Calculated properties

SevenNet-l3i5 (machine-learned potential) predicts that tetragonal Ag₂PdZr (I4/mmm, No. 139) has a bulk modulus B0 of 121 GPa.

r²SCAN+D4 predicts that rhombohedral AgLaTe₂ (R-3m, No. 166) has an enthalpy of formation of -1.12 eV atom⁻¹.

r²SCAN-L predicts that rhombohedral NbP (R3m, No. 160) (in the ZrP lattice) has a calculated energy band gap of 0.00 eV. When unstrained NbP (I41md) is measured, the band gap is 0 eV (a metal, no gap).

HSE predicts that CdZn3Se4 (P3m1) (on the lattice of CdZn3S4) has a calculated minimum vertical band gap of 2.371 eV. Measurements on CdZn3Se4 (alloy, F-43m) find a band gap of 2.46 eV (film, 15 K, photoluminescence).

HSE12 gives full-Heusler MnRh₂Sn a lowest Γ-point phonon frequency excluding acoustic modes (imaginary reported as negative) of 177.0 cm-1.

HISS+SOC gives Hg2ZnSTe2 (Cm) a calculated minimum vertical band gap of 0.663 eV.

HSE gives trigonal C₄HfMoSi₂ (P3m1, No. 156) ((0001) biaxial strain, ε∥ = +2%, ε⊥ = 0) a ΔE vs. the undeformed cell of 14.22 meV/atom and a mean in-plane stress σ∥ (positive = tensile) of 8.944 GPa.

N12 predicts that Rh2PtSn (P4/mmm) has a lowest Γ-point phonon frequency excluding acoustic modes (imaginary reported as negative) of 102.9 cm-1.